Formula & Symmetry & Case & Method & Result & observed \\
\hline
ScHf5 & P-62m & - & r2SCAN meta-GGA & unit-cell edge length a 5.562 Å; unit cell dimension c 5.029 Å; ρ$_{calc}$ 11.55 g/cm³; ⟨d$_{NN}$⟩ 3.119 Å & - \\
Cs1 H4 Li1 O5 S1 & Cm & - & DFT (PBE) & unit-cell edge length a 12.14 Å; b lattice parameter 5.749 Å; unit cell dimension c 4.792 Å; ρ$_{calc}$ 2.670 g/cm³; ⟨d$_{NN}$⟩ 1.438 Å; cell angle beta (conventional cell) 107.9 ° & a = 11.927, b = 5.67, c = 4.828 Å (diffraction structure determination, on the paper's own axes) \\
C1 Mo2 N1 Ti4 & P$\bar{3}$m1 & - & r2SCAN meta-GGA & unit-cell edge length a 2.934 Å; unit cell dimension c 14.29 Å; ρ$_{calc}$ 6.380 g/cm³; ⟨d$_{NN}$⟩ 2.287 Å & - \\
MnFe2Al & I4/mmm & at 3 GPa & DFT (PBEsol) & unit-cell edge length a 3.942 Å; unit cell dimension c 5.566 Å; ρ$_{calc}$ 7.433 g/cm³; ⟨d$_{NN}$⟩ 2.413 Å; minimum first-shell coordination distance d$_{min}$ of Mn 2.413 Å; maximum distance from Mn to its first-shell neighbors 2.413 Å & - \\
brookite TiO$_{2}$ & Pbca & biaxial ε$_{∥}$ = +1.6%, (010) plane & DFT (PBE) & unit-cell edge length a 5.248 Å; b lattice parameter 9.097 Å; unit cell dimension c 5.584 Å; ρ$_{calc}$ 3.980 g/cm³; ⟨d$_{NN}$⟩ 1.885 Å; minimum first-shell coordination distance d$_{min}$ of O 1.860 Å & TiO2 (Pbca): a = 5.145, b = 9.184, c = 5.447 Å (diffraction, on the paper's own axes); unstrained TiO2 (brookite, Pbca): density 4.133 g/cm³ \\
Ba1 C1 Co2 N1 & Fmmm & - & DFT (PBEsol) & unit-cell edge length a 8.544 Å; b lattice parameter 8.595 Å; unit cell dimension c 9.031 Å; ρ$_{calc}$ 5.633 g/cm³; ⟨d$_{NN}$⟩ 2.045 Å; minimum first-shell coordination distance d$_{min}$ of Ba 3.197 Å & - \\
O6 Pb2 S1 Se1 & Pm & biaxial ε$_{∥}$ = +1%, (010) plane & DFT (PBEsol) & unit-cell edge length a 4.546 Å; b lattice parameter 5.370 Å; unit cell dimension c 6.504 Å; ρ$_{calc}$ 6.777 g/cm³; ⟨d$_{NN}$⟩ 1.811 Å; minimum first-shell coordination distance d$_{min}$ of Pb 2.519 Å & - \\
Co2 O3 Sr1 & Cmmm & biaxial ε$_{∥}$ = -0.8%, (010) plane & DFT (PBE) & unit-cell edge length a 3.804 Å; b lattice parameter 11.47 Å; unit cell dimension c 3.654 Å; ρ$_{calc}$ 5.282 g/cm³; ⟨d$_{NN}$⟩ 1.999 Å; minimum first-shell coordination distance d$_{min}$ of Co 1.856 Å & - \\
Ba1 I1 P1 & Cc & biaxial ε$_{∥}$ = -1.2%, (100) plane & DFT (PBEsol) & unit-cell edge length a 9.997 Å; b lattice parameter 4.874 Å; unit cell dimension c 9.300 Å; ρ$_{calc}$ 4.734 g/cm³; ⟨d$_{NN}$⟩ 2.849 Å; minimum first-shell coordination distance d$_{min}$ of Ba 3.304 Å & - \\
ZnTlGaO4 & R3m & -1% uniaxial strain along [11-20] & DFT (PBE) & unit-cell edge length a 3.431 Å; unit cell dimension c 26.37 Å; ρ$_{calc}$ 7.531 g/cm³; ⟨d$_{NN}$⟩ 2.023 Å; minimum first-shell coordination distance d$_{min}$ of Zn 2.002 Å; maximum distance from Zn to its first-shell neighbors 2.038 Å & - \\
ScCuMn2S4 & P4/mmm & at 8 GPa & DFT (PBE) & unit-cell edge length a 4.290 Å; unit cell dimension c 6.439 Å; ρ$_{calc}$ 4.856 g/cm³; ⟨d$_{NN}$⟩ 2.298 Å; minimum first-shell coordination distance d$_{min}$ of Sc 2.711 Å; maximum distance from Sc to its first-shell neighbors 2.711 Å & - \\
MnCoNi2 & Pmmm & +1.5% biaxial strain in the (010) plane & DFT (PBEsol) & unit-cell edge length a 2.498 Å; b lattice parameter 3.450 Å; unit cell dimension c 5.013 Å; ρ$_{calc}$ 8.889 g/cm³; ⟨d$_{NN}$⟩ 2.458 Å; minimum first-shell coordination distance d$_{min}$ of Ni 2.445 Å & - \\
O4 Pb3 Sn1 & I4mm & biaxial ε$_{∥}$ = +2.4%, (001) plane & rev-vdW-DF2 & unit-cell edge length a 5.763 Å; unit cell dimension c 9.653 Å; ρ$_{calc}$ 8.332 g/cm³; ⟨d$_{NN}$⟩ 2.287 Å; minimum first-shell coordination distance d$_{min}$ of O 2.235 Å; maximum distance from O to its first-shell neighbors 2.380 Å & - \\
Cd1 O6 Sn5 & - & 2D sheet & DFT (PBEsol) & unit-cell edge length a 4.171 Å; b lattice parameter 10.66 Å; ⟨d$_{NN}$⟩ 2.168 Å; z$_{max}$ − z$_{min}$ of the atomic positions 2.368 Å & - \\
NbSnTe4 & P3m1 & -0.75% biaxial strain in the (0001) plane & rVV10 & unit-cell edge length a 3.929 Å; unit cell dimension c 13.89 Å; ρ$_{calc}$ 6.457 g/cm³; ⟨d$_{NN}$⟩ 2.925 Å; minimum first-shell coordination distance d$_{min}$ of Te 2.874 Å; maximum distance from Te to its first-shell neighbors 2.978 Å & - \\
Be3 F9 K1 Ni1 & P$\bar{6}$c2 & - & PBE+U & unit-cell edge length a 6.645 Å; unit cell dimension c 9.709 Å & - \\
cubic Rb$_{3}$Bi & - & - & r2SCAN meta-GGA & unit-cell edge length a 9.000 Å; ρ$_{calc}$ 4.240 g/cm³; ⟨d$_{NN}$⟩ 3.897 Å; minimum first-shell coordination distance d$_{min}$ of Bi 3.897 Å; maximum distance from Bi to its first-shell neighbors 3.897 Å & a = 8.98 Å (powder, X-ray diffraction), density 4.27 g/cm³ (cubic, X-ray density) \\
Mn1 N2 Sn1 & P3m1 & biaxial ε$_{∥}$ = +0.75%, (0001) plane & rev-vdW-DF2 & unit-cell edge length a 3.173 Å; unit cell dimension c 6.835 Å; ρ$_{calc}$ 5.618 g/cm³; ⟨d$_{NN}$⟩ 1.936 Å; minimum first-shell coordination distance d$_{min}$ of N 1.831 Å; maximum distance from N to its first-shell neighbors 1.882 Å & - \\
Br1 In1 & Cmcm & P = 4.5 GPa & r2SCAN meta-GGA & unit-cell edge length a 4.324 Å; b lattice parameter 11.74 Å; unit cell dimension c 4.371 Å; ρ$_{calc}$ 5.826 g/cm³; ⟨d$_{NN}$⟩ 2.933 Å; minimum first-shell coordination distance d$_{min}$ of Br 2.933 Å & Br1 In1 (Cmcm): a = 4.46, b = 12.39, c = 4.73 Å (diffraction, on the paper's own axes); Br1 In1 (orthorhombic, Cmcm) at ambient pressure: density 4.96 g/cm³ \\
Cd2 O7 Ta2 & Fd$\bar{3}$m & - & DFT (PBEsol) & unit-cell edge length a 10.38 Å; ρ$_{calc}$ 8.302 g/cm³; ⟨d$_{NN}$⟩ 2.044 Å & a = 10.376 Å (cubic, romeite type) \\
layered perovskite Na$_{2}$La$_{2}$Ti$_{3}$O$_{10}$ & - & biaxial ε$_{∥}$ = +4.5%, (001) plane & DFT (PBEsol) & unit-cell edge length a 4.001 Å; unit cell dimension c 27.46 Å; ρ$_{calc}$ 4.739 g/cm³; ⟨d$_{NN}$⟩ 2.017 Å; minimum first-shell coordination distance d$_{min}$ of O 1.732 Å; maximum distance from O to its first-shell neighbors 2.033 Å & unstrained Na2La2Ti3O10 (I4/mmm): a = 3.836, c = 28.538 Å (powder XRD) \\
ordered InAl$_{0.5}$Ga$_{0.5}$O$_{3}$ & R3 & - & DFT (PBE) & unit-cell edge length a 5.265 Å; unit cell dimension c 13.80 Å; ρ$_{calc}$ 6.353 g/cm³; ⟨d$_{NN}$⟩ 1.976 Å; minimum first-shell coordination distance d$_{min}$ of Ga 1.967 Å; maximum distance from Ga to its first-shell neighbors 2.138 Å & - \\
ordered Ga$_{0.5}$Al$_{1.5}$O$_{3}$ & R3 & uniaxially strained by +3% along [0001] & DFT (PBEsol) & unit-cell edge length a 4.808 Å; unit cell dimension c 13.52 Å; ρ$_{calc}$ 4.539 g/cm³; ⟨d$_{NN}$⟩ 1.882 Å; minimum first-shell coordination distance d$_{min}$ of Ga 1.919 Å; maximum distance from Ga to its first-shell neighbors 2.106 Å & - \\
O8 Si1 Zr3 & P4/mmm & P = 4.5 GPa & DFT-LDA & unit-cell edge length a 3.445 Å; unit cell dimension c 9.817 Å; ρ$_{calc}$ 6.124 g/cm³; ⟨d$_{NN}$⟩ 2.100 Å; average Si-site bond length (8 nearest neighbors) 2.055 Å & - \\
As1 Li1 N4 Na1 P1 & I$\bar{4}$ & uniaxially strained by +0.75% along [001] & DFT (PBEsol) & unit-cell edge length a 4.936 Å; unit cell dimension c 7.196 Å; ρ$_{calc}$ 3.635 g/cm³; ⟨d$_{NN}$⟩ 1.821 Å; minimum first-shell coordination distance d$_{min}$ of N 1.649 Å; maximum distance from N to its first-shell neighbors 1.811 Å & - \\
ordered Cd$_{0.5}$Zn$_{0.5}$S$_{0.75}$Te$_{0.25}$ & P3m1 & - & DFT (PBE) & unit-cell edge length a 4.119 Å; unit cell dimension c 13.78 Å; ρ$_{calc}$ 4.750 g/cm³; ⟨d$_{NN}$⟩ 2.493 Å & - \\
C & Fd$\bar{3}$m & - & DFT (PBEsol) & unit-cell edge length a 3.557 Å; ρ$_{calc}$ 3.546 g/cm³; ⟨d$_{NN}$⟩ 1.540 Å & a = 3.567 Å (diamond, 298 K, natural specimen, X-ray diffraction), density 3.52 g/cm³ (diamond, 300 K) \\
Mn2 P1 & P$\bar{6}$2m & without spin polarization & DFT (PBEsol) & unit-cell edge length a 5.597 Å; unit cell dimension c 3.531 Å; ρ$_{calc}$ 7.324 g/cm³; ⟨d$_{NN}$⟩ 2.205 Å & Mn2 P1 (P-62m): density 6.333 g/cm³ (X-ray); Mn2 P1 (hexagonal, P-62m): a = 6.092, c = 3.457 Å \\
Cu3 Li1 & I4/mmm & - & r2SCAN meta-GGA & unit-cell edge length a 3.587 Å; unit cell dimension c 7.217 Å; ρ$_{calc}$ 7.066 g/cm³; ⟨d$_{NN}$⟩ 2.537 Å & - \\
C1 Mo2 N1 Ti2 & Imm2 & biaxial ε$_{∥}$ = +0.8%, (100) plane & DFT (PBEsol) & unit-cell edge length a 4.161 Å; b lattice parameter 4.235 Å; unit cell dimension c 8.434 Å; ρ$_{calc}$ 7.010 g/cm³; ⟨d$_{NN}$⟩ 2.037 Å; minimum first-shell coordination distance d$_{min}$ of N 1.995 Å & - \\
S5 Se3 Sn3 Ti1 & P3m1 & uniaxially strained by -1.2% along [1$\bar{1}$00] & PBE+D3(BJ) & unit-cell edge length a 3.627 Å; unit cell dimension c 23.54 Å; ρ$_{calc}$ 4.925 g/cm³; minimum first-shell coordination distance d$_{min}$ of Sn 2.562 Å; maximum distance from Sn to its first-shell neighbors 2.676 Å; average transverse strain 0.311 % & - \\
Cu2 Fe3 Zn8 & I$\bar{4}$2m & - & DFT (PBE) & unit-cell edge length a 8.875 Å; unit cell dimension c 8.909 Å & - \\